Calculated properties

Compound  Symmetry  Case  Theory  Remark  Result  experiment
monoclinic gallium bismuth sulfide GaBiS  C2/m  -  HSE06+D3  -  theoretical band gap 0.74 eV  -
tetragonal titanium nickel arsenide TiNi<sub>5</sub>As  P4/mmm  -  LDA  -  mean density of states in a window of roughly ±0.2 eV centred on E<sub>F</sub> 0.467 states/eV per atom  -
Li3Cu7  C2/m  -  vdW-DF  doubtful: it includes the strain energy of another functional's geometry  enthalpy of formation -0.04 eV atom⁻¹  -
triclinic C<sub>34</sub>H<sub>54</sub>S<sub>2</sub>  P-1  -  rVV10  -  V/N 8.0 Å³/atom  volume = 8.61 Å³/atom (200 K, diffraction)
MgZn3O4  Cm  -  rigid-ion Morse (force field)  -  V/N 11.7 Å³/atom  -
monoclinic barium strontium tungsten selenide Ba<sub>2</sub>SrWSe<sub>6</sub>  C2/m  -  HSE  -  V/N 30.3 Å³/atom  -
orthorhombic intermetallic Ta<sub>6</sub>W<sub>5</sub>Nb  Immm  -  LDA  -  mean density of states in a window of roughly ±0.4 eV centred on E<sub>F</sub> 0.869 states/eV per atom  -
cubic intermetallic RhLi<sub>7</sub>  Fm-3m  -  HSE  -  enthalpy of formation -0.04 eV atom⁻¹  -
Nb2Ti4Mo3  P-3m1  -  SevenNet-0 (machine-learned potential)  doubtful: it relaxed to a cell whose proportions differ from the given one's by over 8%  V/N 16.5 Å³/atom  -
orthorhombic lithium technetium oxide LiTcO<sub>4</sub>  Cmcm  keeping the LiMnO<sub>4</sub> lattice  r²SCAN  -  50th-percentile optical transition energy 6.707 eV  -
CaCd5As4  P-3m1  on the lattice of CaMg5As4  r²SCAN  -  mean density of states in a window of roughly ±0.2 eV centred on E<sub>F</sub> 0.072 states/eV per atom  -
hexagonal intermetallic Zr<sub>3</sub>Rh<sub>2</sub>Ga<sub>4</sub>  P-6  pressure: 4 GPa  vdW-DF3-opt1  -  mean density of states in a window of roughly ±0.2 eV centred on E<sub>F</sub> 0.343 states/eV per atom  -
monoclinic F5 O1 V2  C2  biaxially strained by -1.2% in the (001) plane  GGA-PBEsol  doubtful: differences from other cells or methods may come from unequal k-meshes, smearings or other settings  largest on-site spin moment 1.091 μB  -
trigonal ordered AgCl<sub>0.5</sub>I<sub>0.5</sub>  P3m1  under uniaxial strain of +1% in the [11-20] direction  GGA-PBEsol  -  E<sub>strain</sub> 0.133 meV atom⁻¹; tension-positive uniaxial stress 0.155 GPa  -
tetragonal intermetallic TaTi<sub>6</sub>  I4/mmm  -  HSE  -  enthalpy of formation 0.17 eV atom⁻¹  -
monoclinic hafnium niobium chromium nitride HfNbCrN<sub>3</sub>  C2/c  -  HSE  -  theoretical band gap 0.00 eV  -
beta-NiZn  Pm-3m  -  GGA-PBEsol  -  mean density of states in a window of roughly ±0.2 eV centred on E<sub>F</sub> 0.583 states/eV per atom; Fermi-surface average of v<sub>F</sub> 4.746 10⁵ m/s  -
orthorhombic ordered PbGe<sub>0.75</sub>Sn<sub>0.25</sub>  Amm2  pressure: 1 GPa  r²SCAN  -  V/N 32.7 Å³/atom  -
Mg5Cd  Amm2  on the lattice of Mg5In  GGA-PBEsol  -  K<sub>0</sub> 35 GPa  -
orthorhombic intermetallic Ta<sub>11</sub>Cr  Cmmm  pressure: 16 GPa  MACE-MPA-0 (machine-learned potential)  -  V/N 16.6 Å³/atom  -
CsBrF6  R-3m  +3% uniaxial strain along [0001], other dimensions held  HSE  doubtful  CBM effective mass 2.51 m_0  -
monoclinic Ge5 Pb3 Se2 Te6  Cm  -  HSE  -  theoretical band gap 0.77 eV  -
rhombohedral hafnium tantalum chromium carbide HfTa<sub>2</sub>CrC<sub>3</sub>  R3m  -  PET-OMat-S (machine-learned potential)  -  V/N 12.0 Å³/atom  -
orthorhombic intermetallic Cu<sub>5</sub>Sn  Cmmm  -  GGA-PBEsol  -  V/N 13.0 Å³/atom  -